Simulation summary

We ran r²SCAN on cubic SrSnO3 in Pm-3m and found that its longitudinal sound velocity v_l (polycrystalline) is 6.923 km/s, its S-wave velocity of the polycrystalline material is 4.007 km/s and its Debye temperature Θ_D from the average sound velocity is 556.8 K. We ran PET-OMat-S (machine-learned potential) on a tetragonal In4PtSc5(101) slab in P4/mmm (d_slab = 9.6 Å) and found that its surface energy is 1.14 J/m². When Li_Ni in cubic AuNi4Hf in F-43m (substituted fraction x = 1/16) is calculated with MACE-MPA-0 (machine-learned potential), the substitution energy E_sub is 0.34 eV. When the (100) surface of Ta4Rh5 in I4/mmm (4.2 Å film) is calculated with HSE06 (remark: doubtful), the E_vac − E_F is 4.45 eV. We ran HSE06 on Ta_Zr in rhombohedral ZrNa2TeO6 in R-3 (substituted fraction x = 1/4) and found that its calculated largest eigenvalue gap in the neighborhood of the Fermi level is 3.785 eV and its calculated electronic gap between occupied and empty levels is 0.000 eV. When tetragonal IrTaTi2 in P4/mmm is calculated with PET-OMAD-S (machine-learned potential), the C11 is 201.7 GPa, the C12 is 204.4 GPa, the C13 is 126.1 GPa, the C33 is 253.8 GPa and the C44 is 87.92 GPa. When S_Se in cubic Cu3MoSe4 in P-43m (substituted fraction x = 1/16) is calculated with MACE-MPA-0 (machine-learned potential), the substitution energy E_sub is -0.17 eV. When neutral Ag_Ca in tetragonal Ag2CaSr2 in P4/mbm (30-atom simulation cell, with respect to the elemental phases) is calculated with PBEsol, the E_f is 0.34 eV. We ran r2SCAN+SOC on In substituting for Mg (site 2 of 3) in BaMg6Ag2 in P4/mmm (2.08% In) and found that its mean density of states in a window of roughly ±0.4 eV centred on E_F is 0.464 states/eV per atom. When neutral Pd_Zn in tetragonal ZnAuPd2 in P4/mmm (32-atom simulation cell, with respect to the elemental phases) is calculated with BEEF-vdW (remark: doubtful: it includes the strain energy of another functional's geometry), the E_f is 1.34 eV. When Li substituting for Zn in Ni3ZnC in Pm-3m (1 in 8) is calculated with HSE06, the substitution energy E_sub is -0.18 eV. When monoclinic NbTaY6O14 in C2 is calculated with r²SCAN, the E_form is -3.74 eV per atom. We ran r2SCAN+SOC on tetragonal ZnRh3La2Si4 in P-4m2 and found that its mean density of states in a window of roughly ±0.4 eV centred on E_F is 0.585 states/eV per atom. When Ga_Ge in tetragonal Ir5Mg2B2Ge in P4/mbm (substituted fraction x = 1/4) is calculated with r²SCAN, the a is 9.399 angstrom, the c is 2.925 angstrom, the average bond length at the dopant site (8 nearest neighbors) is 2.586 angstrom and the volume change per atom is -0.018 %. When an orthorhombic BiCaLi(100) slab in Pnma (d_slab = 11.5 Å) is calculated with r²SCAN, the ionisation energy is 3.50 eV. When an orthorhombic PtCaGe(100) slab in Imm2 (d_slab = 10.8 Å) is calculated with PBEsol, the mean density of states in a window of roughly ±0.2 eV centred on E_F is 0.414 states/eV per atom. When LaCoAl in C2/m is calculated with SevenNet-0 (machine-learned potential), the E_form is -0.47 eV per atom. When Au_Ir (site 1 of 2) in tetragonal Al2NiIr2MnTi2 in P-4m2 (substituted fraction x = 1/8) is calculated with PBEsol, the mean density of states in a window of roughly ±0.4 eV centred on E_F is 0.442 states/eV per atom. In experiments on Pt3Co (Pm-3m), the ordered moment is 1.64 μB (for Co, polarized neutron diffraction). When cubic Pt3Co in Pm-3m is calculated with HSE12s, the mean density of states in a window of roughly ±0.4 eV centred on E_F is 0.532 states/eV per atom, the spin polarisation in the vicinity of the Fermi level is -4.55 % and the highest spin magnetic moment among all atomic sites is 2.643 μ_B. When a rhombohedral Au3Pt(11-20) slab in R-3m (d_slab = 7.1 Å) is calculated with HSE06, the E_vac − E_F is 4.99 eV. We ran LDA on neutral Ge_i in orthorhombic Sc7Ge2Te2 in Imm2 (33-atom simulation cell, with respect to the elemental phases) (remark: doubtful: it includes the strain energy of another functional's geometry) and found that its E_f is -0.61 eV. We ran HSE06 on neutral V_Ti (15-fold site) in orthorhombic SnTi3N in Cmcm (30-atom simulation cell, with respect to the elemental phases) (remark: doubtful: it includes the strain energy of another functional's geometry) and found that its E_f is 2.50 eV. When a tetragonal Sn2CaS3(110) slab in I4/mmm (d_slab = 11.4 Å) is calculated with r2SCAN+SOC, the electron affinity is 2.77 eV. We ran r2SCAN+rVV10 on neutral V_Hf in rhombohedral HfSeH2 in R-3m (calculated in a cell of 32 atoms) (remark: doubtful: the moment doesn't fit the electron count, so bands are partly filled on this k-mesh) and found that its M_tot per cell is 0.875 μ_B and its highest spin magnetic moment among all atomic sites is 0.458 μ_B. When a neutral Pd vacancy (site 4 of 4) in MgPd9Cu2 in P4/mmm (48-atom cell) is calculated with optPBE-vdW, the mean density of states in a window of roughly ±0.4 eV centred on E_F is 0.900 states/eV per atom. We ran PBEsol+D3(BJ) on neutral V_Cd (site 1 of 4) in monoclinic Cd2MgTe3 in Cm (36-atom simulation cell, with respect to the elemental phases) (remark: doubtful: it includes the strain energy of another functional's geometry) and found that its E_f is 2.80 eV. We ran rSCAN on S_P in trigonal Cd2RaP2 in P-3m1 (substituted fraction x = 1/12) and found that its calculated largest eigenvalue gap in the neighborhood of the Fermi level is 0.807 eV and its calculated electronic gap between occupied and empty levels is 0.000 eV. When Zr2WSi2 in P4/mbm is calculated with r2SCAN+SOC, the mean density of states in a window of roughly ±0.2 eV centred on E_F is 0.272 states/eV per atom. We ran r²SCAN on P_N (site 1 of 2) in hexagonal Zr3CN2 in P-6m2 (substituted fraction x = 1/12) and found that its substitution energy E_sub is 2.82 eV. When an orthorhombic CdCa2As2(100) slab in Cmc21 (d_slab = 8.6 Å) is calculated with HSE06, the ionisation energy is 4.32 eV. We ran r²SCAN on tetragonal Zn4AgLa5 in P4/mmm and found that its mean density of states in a window of roughly ±0.2 eV centred on E_F is 1.018 states/eV per atom. When the (101) surface of La5Cu4Zn in P4/mmm (3.5 Å film) is calculated with vdW-DF, the mean density of states in a window of roughly ±0.2 eV centred on E_F is 1.473 states/eV per atom.